rutile-type OsO2 by r2SCANh (remark: in its own antiferromagnetic order) -> net spin moment 0.00 μB per atom
Cr2GeC MAX phase by rev-vdW-DF2 -> spin contribution to the Cr magnetic moment 0.64 μB
L12 LuPd3 by rVV10 -> formation energy from the elements -0.88 eV/atom
KVO3 in Pbcm by r2SCANh -> optical dielectric constant 3.03
half-Heusler HfPdSn in F-43m by B3LYP -> formation energy from the elements -0.80 eV/atom
SrZrO3 in Pnma, on the r2SCAN structure by HSE06 hybrid DFT -> calculated direct band gap 5.35 eV
Cs2HgSe2 in Pbam by r2SCAN+rVV10 -> formation energy from the elements -1.05 eV/atom
TeCl4 in C2/c by r2SCAN+D3 -> V/N 29.7 A^3/atom; vs experiment: volume 29.59 Å³/atom (173 K, diffraction)